DFT results

GGA-PBEsol predicts that Ta5Pt (space group C2/m) (+1.5% biaxial strain in (100), no Poisson relaxation) has a lowest optical phonon at the zone centre (negative if imaginary) of 94.06 cm⁻¹.

optB86b-vdW predicts that LaCoNiAs2 (space group I-4m2) (-2% uniaxial strain along [001]) has a calculated band gap of 0.0 eV.

GW (G0W0@PBE) predicts that Al3BP4 (space group Pmm2) has a calculated smallest direct gap of 1.752 eV.

rev-vdW-DF2 gives rhombohedral WS2 (ε_[1-100] = +1.2%, uniaxial) a lattice constant a of 3.200 Å, a lattice constant c of 18.49 Å, a density of 7.588 g/cm³, a mean distance to the nearest neighbour of 2.417 Å, a shortest distance from S to its first shell of neighbours of 2.417 Å and a longest distance from S to its first shell of neighbours of 2.427 Å. When unstrained WS2 (3R, R3m) is measured, a = 3.162, c = 18.5 Å and the density is 7.73 g/cm³.

HSE gives MnCoRuSn (space group Pmmm) (remark: doubtful) a shear modulus (Hill average) of 76.31 GPa, a Young's modulus (Hill average) of 193.2 GPa, a Poisson's ratio (Hill average) of 0.266, a longitudinal speed of sound in a polycrystal of 5.098 km/s, a transverse speed of sound in a polycrystal of 2.879 km/s and an elastic Debye temperature of 386.2 K.

DFT-LDA predicts that K2TlInCl8 (space group I-4) (at 1 GPa) has a volume of 26 Å³/atom.

GGA-PBEsol gives La2AuGe (space group Amm2) (lattice fixed to that of La2RhGe) a phonon-limited resistivity at 300 K of 76 μΩ cm.

PET-OMat-S (machine-learned potential) predicts that K2TiH5 (space group P4/mmm) has a volume of 18 Å³/atom.

rVV10 predicts that HfSnPt2Se8 (space group P2/m) has a lowest optical phonon at the zone centre (negative if imaginary) of -61.74 cm⁻¹.

vdW-DF-cx gives SrLaAgSn (space group F-43m) a volume of 29 Å³/atom.

DFT-LDA gives wurtzite CdSe (ε_[11-20] = +1.5%, uniaxial) a volume of 28 Å³/atom. Experiment gives unstrained CdSe (P63mc) a volume of 28.05 Å³/atom (diffraction).

PBEsol+DMFT gives MnTe (space group Cmc21) a largest lasting moment of a d shell in the paramagnet of 4.779 μB and a largest instantaneous moment of a d shell of 4.802 μB.

r2SCAN+rVV10 predicts that TiV2CN2 (space group P3m1) (lattice fixed to that of TiW2CN2) has a spin polarisation near the Fermi level of -60.73 % and a largest spin moment on one atom of 0.676 μB.

MN15 gives NaAgYInI6 (space group R3) ((0001) plane strained biaxially by +2%) a calculated smallest direct gap of 4.698 eV.

vdW-DF3-opt1 predicts that KAg2PSe4 (space group I-42m) has a calculated smallest direct gap of 1.208 eV.

GGA-PBEsol predicts that Al2Y (space group I4/mmm) (remark: doubtful) has a Drude plasma energy (along c) of 3.874 eV and a resistivity times mean free path, ρλ (along c) of 18.38 10⁻¹⁶ Ω m².